| Formula | Symmetry | System | Method | Volume [Å³ per atom] | lab value |
|---|---|---|---|---|---|
| beta-BiI | C2/m | +2% uniaxial strain along [100] | PET-OMat-S+D3(BJ) (machine-learned potential) | 39.7 | unstrained BiI (C2/m): volume 39.78 Å³/atom (diffraction) |
| Ta3TiC4 | Pmmm | -1.5% uniaxial strain along [010] | DFT-LDA | 10.4 | - |
| monoclinic tantalum niobium oxide Ta3NbO10 | Pm | at 15 GPa | SevenNet-l3i5+D3(BJ) (machine-learned potential) | 13.2 | - |
| antiperovskite MgCNi3 | - | at 6 GPa | GGA-PBE | 10.8 | - |
| monoclinic intermetallic Ni3Sn2Bi2 | Cm | -1% uniaxial strain along [100] | GGA-PBE | 19.9 | - |
| trigonal magnesium zinc oxide MgZnO2 | P3m1 | +1.5% uniaxial strain along [0001] | vdW-DF-C09 | 12.0 | - |
| monoclinic scandium indium gallium nitride ScIn3Ga2N6 | Cm | - | GGA-PBEsol | 13.8 | - |
| MgZnGe2O6 | R3 | - | GGA-PBEsol | 9.9 | - |